First-principles data

chalcopyrite MgSiN2
functional: DFT (PBEsol)
volume: 10.6 Å³ per atom

Li2NaBi (space group Fm-3m, #225)
functional: DFT (PBE)
enthalpy of formation: -0.50 eV per atom

NbRuCo2 (space group P4/mmm, #123)
functional: DFT (PBEsol)
density: 10.38 g/cm^3
nearest-neighbor distance averaged over all atoms: 2.600 Å
length of lattice vector a: 3.689 Å
unit cell dimension c: 3.666 Å
mean distance d_avg of the 12 nearest atoms from the Ru site: 2.603 Å

FeCoGa2 (space group P4/mmm, #123), on the lattice of FePtGa2
functional: SCAN
DOS within ~0.2 eV of E_F: 0.684 states/eV per atom
average v_F: 3.565 10⁵ m/s
spin polarization near the Fermi level: -51.44 %
maximum site-projected spin moment: 2.537 Bohr magnetons

Sn2Sb2Se5 (space group Cm, #8), -3% uniaxial strain along [100]
functional: r2SCAN meta-GGA
length of lattice vector a: 12.82 Å
b: 5.871 Å
unit cell dimension c: 9.206 Å
density: 5.708 g/cm^3
nearest-neighbor distance averaged over all atoms: 2.743 Å
distance from selenium to the closest atom in its first coordination shell: 2.673 Å

TiSi (space group Cmmm, #65), +3% biaxial strain in the (010) plane
functional: PET-OMat-S (machine-learned potential)
E_strain: 8.409 meV per atom
average of the two in-plane principal stresses (tension taken as positive): 2.554 GPa

ScNbO4 (space group Cmmm), +2.4% biaxial strain in the (010) plane
functional: MACE-MPA-0 (machine-learned potential)
volume: 12.8 Å³ per atom

Ge3Si (space group P3m1), +1.2% uniaxial strain along [11-20]
functional: DFT (PBEsol)
volume: 22.3 Å³ per atom

InAuSe (space group Cmme, #67)
functional: SevenNet-l3i5 (machine-learned potential)
remark: doubtful: it relaxed to a cell whose proportions differ from the given one's by over 8%
enthalpy of formation: -0.05 eV per atom

tetragonal BaC2
functional: r2SCAN meta-GGA
density: 3.865 g/cm^3
nearest-neighbor distance averaged over all atoms: 1.835 Å
length of lattice vector a: 4.375 Å
unit cell dimension c: 7.242 Å
mean distance d_avg of the 10 nearest atoms from the Ba site: 3.124 Å
measured: density 3.895 g/cm³ (tetragonal, X-ray), a = 4.39, c = 7.04 Å (tetragonal CaC2 type)

Mo2CSi (space group R-3m)
functional: DFT-LDA
DOS within ~0.2 eV of E_F: 0.723 states/eV per atom
average v_F: 4.123 10⁵ m/s

PtS2 (space group P63mc)
functional: GFN1-xTB (tight binding)
remark: doubtful: it relaxed to a cell whose proportions differ from the given one's by over 8%
volume: 16.9 Å³ per atom
measured: PtS2 (P-3m1): volume 18.26 Å³/atom (diffraction)

Tl3Al (space group P-6m2), at 1 GPa
functional: PW91
average v_F: 8.813 10⁵ m/s

H2CdO2 (space group Cm, #8)
functional: GW (G0W0 from PBE)
theoretical direct band gap: 3.364 eV

GaAl5PSb4As (space group Pm, #6), +1.5% biaxial strain in the (100) plane
functional: DFT (PBE)
length of lattice vector a: 7.307 Å
b: 4.323 Å
unit cell dimension c: 10.58 Å
density: 3.963 g/cm^3
nearest-neighbor distance averaged over all atoms: 2.565 Å
distance from aluminum to the closest atom in its first coordination shell: 2.449 Å

Pt2Mo-type MoNi2 (space group Immm), +2% biaxial strain in the (001) plane
functional: PET-MAD-S 1.6 (machine-learned potential)
volume: 12.4 Å³ per atom

CoAl3Cu2 (space group P4mm), at 1.5 GPa
functional: SCAN
DOS within ~0.2 eV of E_F: 0.419 states/eV per atom

ordered Mg0.2Zn0.8Se0.2Te0.8 (space group Imm2, #44), +1.2% uniaxial strain along [001]
functional: DFT (PBE)
length of lattice vector a: 4.336 Å
b: 4.338 Å
unit cell dimension c: 31.17 Å
density: 4.958 g/cm^3
nearest-neighbor distance averaged over all atoms: 2.649 Å
distance from magnesium to the closest atom in its first coordination shell: 2.788 Å

Pb2TiRuO6 (space group Pmm2, #25)
functional: r2SCAN meta-GGA
magnetic moment: 0.20 μB/atom

Cd2HgZnTe4 (space group P3m1)
functional: Stillinger-Weber (force field)
elastic constant C44: 15.71 GPa
Poisson's ratio from the Hill-averaged bulk and shear moduli: 0.321
longitudinal acoustic velocity (polycrystalline average): 3.312 km s⁻¹
transverse acoustic velocity v_T in polycrystalline form: 1.700 km s⁻¹
θ_D^el: 177.9 K

CoNiSi2 (space group Pmc21), -1.6% biaxial strain in the (001) plane
functional: GFN1-xTB (tight binding)
volume: 12.8 Å³ per atom

ordered Mg0.25Zn0.75O (space group Pm, #6), +0.75% shear strain between [001] and [100]
functional: PBE0@PBE
theoretical direct band gap: 3.848 eV
measured: Mg0.25Zn0.75O (alloy, wurtzite, P63mc): band gap 3.8 eV (film, 300 K, optical absorption)

face-centered cubic Rh
functional: DFT-LDA
volume: 13.3 Å³ per atom
measured: volume 13.75 Å³/atom (diffraction)

NaLi3Cr2O6 (space group P2/c)
functional: PBE+U
length of lattice vector a: 5.253 Å
b: 8.802 Å
unit cell dimension c: 5.108 Å
∠(a, c) of the conventional cell: 107.8 °

B2 CuZr, -1.5% biaxial strain in the (111) plane
functional: DFT (PBE)
average v_F: 3.077 10⁵ m/s
spin polarization near the Fermi level: -9.12 %
maximum site-projected spin moment: 0.177 Bohr magnetons
E_strain: 5.030 meV per atom
average of the two in-plane principal stresses (tension taken as positive): -2.773 GPa

Ru2CoNiSi8 (space group R3m, #160)
functional: DFT (PBE)
length of lattice vector a: 3.831 Å
unit cell dimension c: 39.91 Å
density: 5.348 g/cm^3
nearest-neighbor distance averaged over all atoms: 2.366 Å
distance from ruthenium to the closest atom in its first coordination shell: 2.397 Å
longest Ru–neighbour distance in the first coordination sphere: 2.508 Å

ordered SiS0.25Se1.75 (space group C2, #5)
functional: SevenNet-l3i5 (machine-learned potential)
remark: without LO-TO splitting
highest Γ-point phonon frequency: 462 cm^-1

ordered W0.25Mo0.75S1.5Se0.5 (space group P3m1, #156), +1.5% biaxial strain in the (0001) plane
functional: PBE+D3(BJ)
volume: 18.3 Å³ per atom

ordered Sc0.625In0.25Ga0.125N (space group Cm, #8), +0.75% uniaxial strain along [100]
functional: LAK
theoretical direct band gap: 1.687 eV

KPbIClBr (space group Pmmm, #47)
functional: PET-MAD-S 1.6 (machine-learned potential)
remark: without LO-TO splitting
highest Γ-point phonon frequency: 145 cm^-1

ordered Ba0.5Sr0.5RuO3 (space group Imm2, #44), -1.6% biaxial strain in the (001) plane
functional: DFT (PBE)
volume: 12.7 Å³ per atom

Hg5S2Se2Te (space group R3m)
functional: PET-OMat-S (machine-learned potential)
shear modulus (VRH average): 14.59 GPa
Hill Young's modulus E_H: 39.12 GPa
elastic constant C11: 59.78 GPa
elastic constant C12: 33.09 GPa
elastic constant C13: 27.66 GPa
elastic constant C33: 71.68 GPa